Computed values

Crystal & Symmetry & System & measured & Functional & Remark & Result \\
\hline
ordered Hf$_{0.5}$Ti$_{0.5}$VSe$_4$ & Cmm2 & - & - & revPBE & - & calculated band gap E$_g$ 0.0 eV \\
PbMgBr2I2 & Pmm2 & - & - & HSE06@PBE & - & calculated smallest direct gap 3.329 eV \\
β-Ga$_2$O$_3$ & - & - & density = 5.88 g/cm³ (beta), a = 4.982, c = 13.433 Å (298 K, on the paper's own axes) & DFT (PBEsol) & - & D$_{calc}$ 5.884 g cm⁻³; average nearest-neighbor distance ⟨d$_{NN}$⟩ 1.868 angstrom; lattice constant a 12.28 angstrom; lattice constant b 3.050 angstrom; lattice parameter c 5.813 angstrom; lattice angle β of the conventional cell 103.7 degrees \\
TiGeSi & F222 & -3% uniaxial strain along [001], other dimensions held & - & DFT (PBE) & - & average nearest-neighbor distance ⟨d$_{NN}$⟩ 2.543 angstrom; shortest Ti–neighbor distance in the first coordination shell 2.541 angstrom; d$_{max}$ from Ti to its first coordination shell 2.848 angstrom \\
Mg$_2$TiSiO$_6$ & R3 & at 3 GPa & - & r2SCAN0 & - & calculated smallest direct gap 6.265 eV \\
SnBiSbTe$_4$ & - & ultrathin sheet & - & DFT (PBEsol) & - & calculated band gap E$_g$ 0.6 eV \\
In$_3$AlGa$_2$N$_6$ & P31m & - & - & DFT (PBEsol) & - & heat of formation -0.4 eV atom⁻¹ \\
rhombohedral AgBiSe$_2$ & - & ε$_{biax}$ = -1.2% in the (11-20) plane & unstrained AgBiSe2 (R-3m): volume = 24.77 Å³/atom (diffraction) & DFT (PBE) & - & mean atomic volume 25 Å³ per atom \\
InAl$_5$As$_6$ & P31m & - & - & MACE-MPA-0+D3(BJ) (machine-learned potential) & - & mean atomic volume 24 Å³ per atom \\
Mg$_3$S$_2$Se & P-3m1 & - & - & DFT-LDA & - & mean atomic volume 18 Å³ per atom \\
ordered Ge$_{0.25}$Si$_{0.75}$ & P-6m2 & ε$_{biax}$ = -0.75% in the (11-20) plane & - & Tersoff (force field) & - & mean atomic volume 20 Å³ per atom \\
2H-WSe$_2$ & P6$_3$/mmc & at 6 GPa & WSe2 (P63/mmc): band gap = 1.2 eV (n-type) & GW (G₀W₀@LDA) & doubtful & calculated band gap E$_g$ 1.0 eV \\
Ni$_{12}$CdAl$_3$ & P4/mmm & - & - & DFT (PBE) & - & heat of formation -0.3 eV atom⁻¹ \\
LuEuAu$_2$In & P4$_2$/mnm & - & - & PBE+U & - & magnetization M 1.4 Bohr magnetons per atom \\
LiF$_2$H & R-3m & ε$_{biax}$ = -1% in the (0001) plane & - & PET-OMat-S (machine-learned potential) & - & energy relative to the unstrained structure 0.477 meV/atom; average of the two in-plane principal stresses (tension taken as positive) -0.906 GPa \\
zinc-blende TiC & - & - & TiC (Fm-3m): formation enthalpy = -184.5 kJ/mol, or -0.9561 eV/atom (298 K) & PET-OMAD-S (machine-learned potential) & - & heat of formation -0.1 eV atom⁻¹ \\
SrBiSbO$_6$ & P312 & - & - & r2SCAN meta-GGA & - & mean atomic volume 15 Å³ per atom \\
W2MoNbS8 & P-6m2 & - & - & GFN1-xTB (tight binding) & - & B$_0$ 58 GPa \\
ordered Ba$_{0.5}$Ca$_{0.5}$FCl & R-3m & - & - & DFT (PBEsol) & - & calculated smallest direct gap 3.157 eV \\
CoPt4Ni3 & P4mm & - & - & DFT (PBE) & - & heat of formation 0.0 eV atom⁻¹ \\
ordered Sc$_{0.75}$Ga$_{0.25}$N & C2/c & - & - & r2SCAN meta-GGA & - & mean atomic volume 11 Å³ per atom \\
vacancy-ordered double perovskite rubidium hexachloroplatinate(IV) & - & - & - & GW (G₀W₀@PBE) & - & calculated band gap E$_g$ 4.1 eV \\
defect chalcopyrite CdGa$_2$Se$_4$ & I-4 & ε$_{biax}$ = -1% in the (001) plane & unstrained CdGa2Se4 (I-4): smallest direct gap = 2.43 eV (direct, optical absorption) & DFT (PBE) & - & calculated smallest direct gap 1.326 eV \\
ordered Sc$_{0.5}$Ga$_{0.25}$Al$_{0.25}$N & Cm & ε$_{biax}$ = -3% in the (001) plane & - & DFT (PBE) & - & d$_{max}$ from N to its first coordination shell 2.572 angstrom; strain along the (001) plane normal 3.345 % \\
HfSi$_2$ & Fm-3m & - & - & DFT (PBEsol) & - & N(E) within ~0.2 eV of E$_F$ 0.742 states/eV per atom; ⟨v$_F$⟩ 5.256 10⁵ m/s; energy difference ΔE with respect to the Cmcm phase 872.5 meV/atom \\
ordered Sc$_{0.4}$In$_{0.2}$Al$_{0.4}$N & R-3m & ε$_{biax}$ = -3.6% in the (11-20) plane & - & DFT (PBE) & - & calculated band gap E$_g$ 0.8 eV \\
Mg$_4$AlNbO$_8$ & I-4 & shear strain of +1.12% between the [001] and [100] directions & - & DFT (PBE) & - & calculated band gap E$_g$ 3.6 eV \\
ordered Sc$_{0.5}$In$_{0.5}$N & P-3m1 & - & - & DFT (PBE) & - & hole effective mass (harmonic mean over directions) 0.417 m₀ \\
ordered Mg$_{0.6}$Zn$_{0.4}$S & C2/m & - & - & DFT (PBEsol) & - & D$_{calc}$ 3.606 g cm⁻³; average nearest-neighbor distance ⟨d$_{NN}$⟩ 2.536 angstrom; lattice constant a 12.00 angstrom; lattice constant b 3.620 angstrom; lattice parameter c 8.860 angstrom; lattice angle β of the conventional cell 119.4 degrees \\
Li$_2$FeV$_3$O$_8$ & Cmc2$_1$ & - & - & r2SCAN meta-GGA & - & calculated lowest unoccupied minus highest occupied band energy on the Brillouin-zone sampling grid (can exceed the band gap, 0 if smaller than 0.1 eV) 0.35 eV \\
CaSnNP & R3m & - & - & PET-OMAD-S (machine-learned potential) & - & single-crystal elastic constant C11 68.08 GPa; single-crystal elastic constant C12 146.1 GPa; single-crystal elastic constant C13 55.86 GPa; single-crystal elastic constant C33 148.7 GPa; single-crystal elastic constant C44 36.60 GPa \\
Ni6GeSi & P4/mmm & - & - & PET-OMAD-S (machine-learned potential) & - & mean atomic volume 11 Å³ per atom \\